First-principles data

AlCdCuTe3 [C222_1], temperature: 600, bands: hse06, carriers: electrons, doping: 19 by strained cells' levels (r2SCAN, without spin-orbit coupling) => electrons' deformation potential 6.2 eV
beta-TiBa2O4 by HSE06 => energy of formation -3.12 eV per atom [measured: formation enthalpy = -2243 kJ/mol, or -3.321 eV per atom]